Q: What does DFT-PBE give for the europium calcium manganese phosphide EuCaMn4P4 in No. 10 (-0.8% equibiaxial strain in (001))?
A: The largest spin moment on one atom is 6.418 μB, the energy relative to the unstrained cell is 1.535 meV/atom and the mean in-plane stress, positive in tension is -1.635 GPa.

Task: estimate the modified Tersoff (force field) result for hexagonal diamond Si in P63/mmc (-1.5% biaxial strain in the (0001) plane) (remark: without LO-TO splitting).
Answer: highest zone-center phonon frequency 633 cm-1
As measured, unstrained Si (4-layer polytype, P63/mmc) has a highest zone-centre phonon of 516 cm⁻¹ (powder, Raman at room temperature).

Q: What does GFN1-xTB (tight binding) give for SnSi5C6 in No. 6?
A: The mean electron effective mass is 0.42 m_e.

Q: What does DFT-PBEsol give for AuIn3 intermetallic in No. 12 (-0.75% equibiaxial strain in (001))?
A: The density of states within about 0.2 eV of the Fermi level is 0.405 states/eV per atom and the mean in-plane stress, positive in tension is -0.419 GPa.